Benchmark for BaMg2 (P63/mmc)

### Volume
| source | value | notes |
|---|---|---|
| PET-OMAD-S (machine-learned potential) | 32.44 Å³/atom | calculated |
| GGA-PBE | 33.8 Å³/atom | calculated |
| DFT-LDA | 30.9 Å³/atom | calculated |
| SevenNet-0 (machine-learned potential) | 33.61 Å³/atom | calculated |
| PET-MAD-S 1.6 (machine-learned potential) | 34.56 Å³/atom | calculated |
| r2SCAN+rVV10 | 33.39 Å³/atom | calculated |
| r2SCAN meta-GGA | 33.94 Å³/atom | calculated |
| revTPSS | 33.02 Å³/atom | calculated |
| MACE-MPA-0 (machine-learned potential) | 33.71 Å³/atom | calculated |
| GGA-PBEsol | 32.36 Å³/atom | calculated |
| r2SCANh | 33.98 Å³/atom | calculated |
| expt. | 34.04 Å³/atom | 293 K, diffraction |
| expt. | 34.16 Å³/atom | diffraction |

### Lattice constant a
| source | value | notes |
|---|---|---|
| DFT-LDA | 6.452 Å | calculated |
| r2SCAN meta-GGA | 6.658 Å | calculated |
| GGA-PBEsol | 6.553 Å | calculated |
| expt. | 6.64 Å | C14 |
| expt. | 6.636 Å | C14 |

### Lattice constant c
| source | value | notes |
|---|---|---|
| r2SCAN meta-GGA | 10.56 Å | calculated |
| GGA-PBEsol | 10.44 Å | calculated |
| DFT-LDA | 10.28 Å | calculated |
| expt. | 10.613 Å | diffraction |

### Formation energy
| source | value | notes |
|---|---|---|
| r2SCAN+rVV10 | -0.103 eV/atom | calculated |
| PET-MAD-S 1.6 (machine-learned potential) | -0.132 eV/atom | calculated |
| revTPSS | -0.1 eV/atom | calculated |
| r2SCANh | -0.096 eV/atom | calculated |
| r2SCAN meta-GGA | -0.097 eV/atom | calculated |
| GGA-PBEsol | -0.104 eV/atom | calculated |
| GGA-PBE | -0.089 eV/atom | calculated |
| MACE-MPA-0 (machine-learned potential) | -0.083 eV/atom | calculated |
| DFT-LDA | -0.112 eV/atom | calculated |
| expt. | -6.4 kJ/mol, or -0.022 eV/atom | formation enthalpy, Laves phase |